DFT results

FeTiSiO5 (space group Cc); r²SCAN+U; formation energy: -2.8 eV per atom
K2BaHgSb2 (space group Pmc21); r²SCAN+rVV10; density: 5.20 g/cm³; energy above competing phases: -11 meV/atom; cohesive energy: 2.49 eV/atom
Cu2SiO4 (space group I-42m); r2SCAN; largest atomic moment: 0.68 μB; magnetisation: 0.00 T; lead of parallel spins over the best other order: -16 meV per magnetic atom
calcium yttrium thorium telluride (Ca4Y2Th2Te11) (space group P-3m1); HSE06; calculated band gap: 1.6 eV
tantalum tungsten selenide (Ta5WSe3) (space group Pmmn); r2SCAN; volume: 19 Å³ per atom
ordered NaCuSe0.75S0.25 (space group P-6m2); r2SCAN; volume: 19 Å³ per atom
TiVB4 (space group Immm); r2SCAN; shear modulus: 262.9 GPa; Young's modulus: 599 GPa
rubidium indium telluride (RbInTe2) (space group I4/mcm); r2SCAN; density: 5.06 g/cm³; energy above competing phases: -67 meV/atom; cohesive energy: 2.83 eV/atom
Li2Ir (space group P63/mmc); r2SCAN; shear modulus: 27 GPa; Young's modulus: 73 GPa
lithium manganese gallium arsenide (LiMnGaAs2) (space group P-4m2); r2SCAN; formation energy: -0.5 eV per atom
rubidium lanthanum technetium oxide (RbLaTc2O6) (space group P4/mmm); r2SCAN; calculated band gap: 1.4 eV
CaFe2Co2B4 (space group P-4); r2SCAN; density: 5.63 g/cm³; energy above competing phases: 67 meV/atom; cohesive energy: 5.36 eV/atom; states at Fermi level: 0.47 per eV per atom
iron germanium telluride (Fe3GeTe2) (space group P63/mmc); PBE; largest atomic moment: 2.45 μB; magnetisation: 0.60 T; size of the spin polarisation at Fermi level: 30 %; lead of parallel spins over the best other order: 1 meV per magnetic atom [measured: ordered moment = 1.625 μB (for Fe, saturation moment per Fe at 0 K), saturation moment per atom = 0.7391 μB (2 K, vibrating-sample magnetometry)]
Ta2IrB2 (space group P4/mbm); PBE; density: 15.83 g/cm³; energy above competing phases: 61 meV/atom; cohesive energy: 7.93 eV/atom; states at Fermi level: 0.59 per eV per atom
PtPb4 intermetallic (space group P4/nbm); PBE; net magnetic moment: 0.0 μB per atom
yttrium manganese iron oxide (Y2MnFeO7) (space group Imma); r²SCAN+U (remark: the magnetic order is undecided); largest atomic moment: 3.74 μB; magnetisation: 0.09 T; size of the spin polarisation at Fermi level: 100 %; lead of parallel spins over the best other order: -4.4 meV per magnetic atom
strontium hydroxide fluoride (Sr(OH)F) (space group P3m1); r²SCAN+rVV10; formation energy: -2.7 eV per atom
Ba2SrTeO6 (space group R-3); an optimally tuned hybrid with spin-orbit coupling; calculated band gap: 6.2 eV
Na2Be4SiP2 (space group I4/mmm); r²SCAN+rVV10; density: 2.19 g/cm³; energy above competing phases: 101 meV/atom; cohesive energy: 3.59 eV/atom
rubidium scandium titanium oxide (RbScTiO4) (space group I-4); r2SCAN; formation energy: -3.1 eV per atom
sodium thallium scandium bromide (NaTl2ScBr6) (space group Fm-3m); r²SCAN+rVV10; net magnetic moment: 0.0 μB per atom
RbMgRu4SiAs3 (space group I4/mmm); r2SCAN; formation energy: -0.5 eV per atom
FeF3 (space group Cmmm); r²SCAN+U; largest atomic moment: 4.07 μB; magnetisation: 0.00 T; lead of parallel spins over the best other order: -118.7 meV per magnetic atom [measured: FeF3 (R-3c): saturation magnetisation = 0.004 T (300 K); FeF3 (pyrochlore, Fd-3m): ordered moment = 3.32 μB (for Fe, neutron diffraction)]
A15 W3Si; r2SCAN; volume: 15 Å³ per atom